Calculated properties

According to Stillinger-Weber (force field), Cd1 Hg1 Te3 Zn1 in Imm2, no. 44 has an isotropic shear modulus μ (Hill approximation) of 17.78 GPa and a Young's modulus (Voigt–Reuss–Hill average) of 47.23 GPa.
At the PBEsol level, Al1 Li2 Pd1 in F-43m, no. 216 shows an isotropic shear modulus μ (Hill approximation) of 34.27 GPa, a Young's modulus (Voigt–Reuss–Hill average) of 89.08 GPa, a c11 of 96.47 GPa, a c12 of 62.97 GPa, a c44 of 55.12 GPa and a Poisson's ratio from the Hill-averaged bulk and shear moduli of 0.300.
According to PET-MAD-S 1.6 (machine-learned potential), Al1 Ga5 N4 P2 in P3m1, no. 156 has an isotropic shear modulus μ (Hill approximation) of 70.87 GPa, a Young's modulus (Voigt–Reuss–Hill average) of 181.8 GPa, a c11 of 221.1 GPa, a c12 of 87.92 GPa, a c13 of 88.33 GPa and a c33 of 290.2 GPa.
When BeTe (F-43m) is measured, the C11 is 89 GPa (film, Raman frequencies of folded acoustic phonons). According to SevenNet-0 (machine-learned potential), zinc-blende BeTe has an isotropic shear modulus μ (Hill approximation) of 16.38 GPa, a Young's modulus (Voigt–Reuss–Hill average) of 44.87 GPa, a c11 of 73.30 GPa, a c12 of 49.38 GPa, a c44 of 20.22 GPa and a Poisson's ratio from the Hill-averaged bulk and shear moduli of 0.370.
According to PBEsol+D3(BJ), ordered GaSb0.25As0.75 in P-43m, no. 215 has an isotropic shear modulus μ (Hill approximation) of 40.35 GPa, a Young's modulus (Voigt–Reuss–Hill average) of 101.6 GPa, a c11 of 108.1 GPa, a c12 of 51.15 GPa, a c44 of 50.97 GPa and a Poisson's ratio from the Hill-averaged bulk and shear moduli of 0.259.
According to MACE-MPA-0 (machine-learned potential), ordered In0.8Al0.2Sb in R3m, no. 160 has an isotropic shear modulus μ (Hill approximation) of 17.90 GPa, a Young's modulus (Voigt–Reuss–Hill average) of 46.98 GPa, a c11 of 71.00 GPa, a c12 of 29.40 GPa, a c13 of 24.02 GPa and a c33 of 78.41 GPa.
At the Stillinger-Weber (force field) level, ordered Cd0.8Hg0.2S in Cm, no. 8 shows an isotropic shear modulus μ (Hill approximation) of 37.70 GPa and a Young's modulus (Voigt–Reuss–Hill average) of 94.16 GPa.
At the r2SCAN level, Ba1 Cd2 P2 in P-3m1, no. 164 shows an isotropic shear modulus μ (Hill approximation) of 34.86 GPa, a Young's modulus (Voigt–Reuss–Hill average) of 86.64 GPa, a c11 of 108.2 GPa, a c12 of 31.10 GPa and a c13 of 31.70 GPa.
At the PET-OMat-S (machine-learned potential) level, ordered AlP0.4As0.6 in R3m, no. 160 shows an isotropic shear modulus μ (Hill approximation) of 41.97 GPa, a Young's modulus (Voigt–Reuss–Hill average) of 105.5 GPa, a c11 of 135.7 GPa, a c12 of 44.56 GPa, a c13 of 36.38 GPa and a c33 of 145.7 GPa.
According to SevenNet-l3i5 (machine-learned potential), MnRh2NiAl4 in Cmmm has an isotropic shear modulus μ (Hill approximation) of 51.63 GPa and a Young's modulus (Voigt–Reuss–Hill average) of 139.5 GPa.
According to PET-MAD-S 1.6 (machine-learned potential), B2 MgRh has an isotropic shear modulus μ (Hill approximation) of 69.23 GPa, a Young's modulus (Voigt–Reuss–Hill average) of 172.8 GPa, a c11 of 190.6 GPa, a c12 of 75.86 GPa, a c44 of 78.50 GPa and a Poisson's ratio from the Hill-averaged bulk and shear moduli of 0.248.
Experiment gives CuInSe2 (I-42d) at ambient pressure a shear modulus of 21.81 GPa (polycrystal, 295 K, from pulse-echo speeds of sound) and a Young's modulus of 58.94 GPa (polycrystal, 295 K, from pulse-echo speeds of sound). At the PET-MAD-S 1.6 (machine-learned potential) level, CuInSe2 in P-4m2 (at 2 GPa) shows an isotropic shear modulus μ (Hill approximation) of 20.34 GPa, a Young's modulus (Voigt–Reuss–Hill average) of 55.50 GPa, a c11 of 105.5 GPa, a c12 of 40.72 GPa, a c13 of 60.22 GPa and a c33 of 81.92 GPa.
At the PBE+D3(BJ) level, Cl1 N1 Zn2 in P3m1, no. 156 (remark: doubtful) shows an isotropic shear modulus μ (Hill approximation) of 17.11 GPa, a Young's modulus (Voigt–Reuss–Hill average) of 46.03 GPa, a c11 of 127.8 GPa, a c12 of 71.68 GPa, a c13 of 13.63 GPa and a c33 of 56.76 GPa.
At the MACE-MPA-0 (machine-learned potential) level, F12 Sn1 Ti1 Tl4 in P-3m1, no. 164 shows an isotropic shear modulus μ (Hill approximation) of 9.26 GPa, a Young's modulus (Voigt–Reuss–Hill average) of 24.86 GPa, a c11 of 42.27 GPa, a c12 of 25.39 GPa, a c13 of 17.41 GPa and a c33 of 35.49 GPa.
At the SevenNet-l3i5 (machine-learned potential) level, Pb1 Si1 in F-43m, no. 216 shows an isotropic shear modulus μ (Hill approximation) of 14.96 GPa, a Young's modulus (Voigt–Reuss–Hill average) of 41.44 GPa, an E − E(I-4m2) of -93.29 meV atom⁻¹, a Poisson's ratio from the Hill-averaged bulk and shear moduli of 0.385, a longitudinal wave velocity of the polycrystalline aggregate of 3.619 km s⁻¹ and a v_t (polycrystal) of 1.567 km s⁻¹.
According to SevenNet-l3i5 (machine-learned potential), Na1 S2 Sn1 in Imma, no. 74 has an isotropic shear modulus μ (Hill approximation) of 23.76 GPa, a Young's modulus (Voigt–Reuss–Hill average) of 60.42 GPa, a Γ-point frequency of the computational cell's topmost phonon branch of 252.6 cm-1, a ΔE relative to the R-3m configuration of -24.37 meV atom⁻¹, a Poisson's ratio from the Hill-averaged bulk and shear moduli of 0.272 and a longitudinal wave velocity of the polycrystalline aggregate of 4.458 km s⁻¹.
In the lab, Fe (bcc, Im-3m) shows a shear modulus of 83 GPa. In the lab, Fe (ferrite, Im-3m) shows a Young's modulus of 206 GPa. In the lab, Fe (α, Im-3m) shows a Poisson's ratio of 0.28 (293 K). At the PET-OMat-S (machine-learned potential) level, Fe in Fm-3m shows an isotropic shear modulus μ (Hill approximation) of 99.93 GPa, a Young's modulus (Voigt–Reuss–Hill average) of 229.5 GPa, a c11 of 168.7 GPa, a c12 of 78.71 GPa, a c44 of 169.1 GPa and a Poisson's ratio from the Hill-averaged bulk and shear moduli of 0.148.
According to PET-MAD-S 1.6 (machine-learned potential), ordered Hf0.5Zr0.5N in Fdd2, no. 43 has an isotropic shear modulus μ (Hill approximation) of 172.3 GPa, a Young's modulus (Voigt–Reuss–Hill average) of 412.2 GPa, a Γ-point frequency of the computational cell's topmost phonon branch of 638.0 cm-1, a ΔE relative to the P-6m2 configuration of 2.566 meV atom⁻¹, a Poisson's ratio from the Hill-averaged bulk and shear moduli of 0.196 and a longitudinal wave velocity of the polycrystalline aggregate of 6.591 km s⁻¹.
At the PET-OMat-S (machine-learned potential) level, Ga2 Li1 Ru1 in Fm-3m, no. 225 shows an isotropic shear modulus μ (Hill approximation) of 39.11 GPa, a Young's modulus (Voigt–Reuss–Hill average) of 104.9 GPa, a c11 of 126.7 GPa, a c12 of 101.8 GPa, a c44 of 79.89 GPa and a Poisson's ratio from the Hill-averaged bulk and shear moduli of 0.341.
Experimentally, Hg1 Te1 (F-43m) has a shear modulus of 14.7 GPa and a Young's modulus of 39.4 GPa (290 K, Hill average from single-crystal stiffnesses). At the PBE level, Hg1 Te1 in P3221, no. 154 shows an isotropic shear modulus μ (Hill approximation) of 7.59 GPa, a Young's modulus (Voigt–Reuss–Hill average) of 18.37 GPa, a c11 of 19.01 GPa, a c12 of 1.48 GPa, a c13 of 7.22 GPa and a c33 of 31.04 GPa.
According to MACE-MPA-0 (machine-learned potential), Ca1 Nb2 O6 Sr1 in P4/mmm, no. 123 has an isotropic shear modulus μ (Hill approximation) of 68.24 GPa, a Young's modulus (Voigt–Reuss–Hill average) of 181.9 GPa, a c11 of 354.0 GPa, a c12 of 97.78 GPa, a c13 of 93.88 GPa and a c33 of 354.8 GPa.
According to PET-OMat-S (machine-learned potential), C1 In2 K1 Sb1 in P4mm, no. 99 has an isotropic shear modulus μ (Hill approximation) of 9.70 GPa, a Young's modulus (Voigt–Reuss–Hill average) of 25.61 GPa, a c11 of 45.73 GPa, a c12 of 40.36 GPa, a c13 of 11.44 GPa and a c33 of 24.03 GPa.
According to PET-OMat-S (machine-learned potential), Ir1 Pt1 Si2 in Pm, no. 6 has an isotropic shear modulus μ (Hill approximation) of 87.72 GPa, a Young's modulus (Voigt–Reuss–Hill average) of 229.1 GPa, a Poisson's ratio from the Hill-averaged bulk and shear moduli of 0.306, a longitudinal wave velocity of the polycrystalline aggregate of 5.042 km s⁻¹, a v_t (polycrystal) of 2.666 km s⁻¹ and a Θ_D (elastic) of 360.4 K.
Experimentally, RbI (NaCl structure, Fm-3m) at ambient pressure has a shear modulus of 5.03 GPa (polycrystal, 298 K, Voigt-Reuss-Hill average of single-crystal constants, from single-crystal elastic constants) and a Young's modulus of 13.04 GPa (polycrystal, 298 K, Voigt-Reuss-Hill average of single-crystal constants, from single-crystal elastic constants). According to PBE, CsCl-type RbI in Pm-3m, no. 221 (at p = 1 GPa) has an isotropic shear modulus μ (Hill approximation) of 8.11 GPa, a Young's modulus (Voigt–Reuss–Hill average) of 20.80 GPa and a ΔH relative to P63/mmc of -12.44 meV atom⁻¹.